First-principles data

Q: What does MACE-MPA-0 (machine-learned potential) give for monoclinic PtSSe (P21/m) (remark: doubtful: it includes the strain energy of another functional's geometry)?
A: The ΔHf is -0.32 eV atom⁻¹.

When TaNi3 (Pmmn) is measured, the volume is 12.34 Å³/atom (diffraction).
Task: estimate the SevenNet-l3i5 (machine-learned potential) result for D0a TaNi3.
Answer: cell volume per atom 12.3 Å³/atom